How well do first-principles methods describe Ba2NdSbO6 (Fm-3m)?

Volume: calculated: r2SCAN meta-GGA 15.9 Å³/atom | measured: 15.59 Å³/atom (diffraction)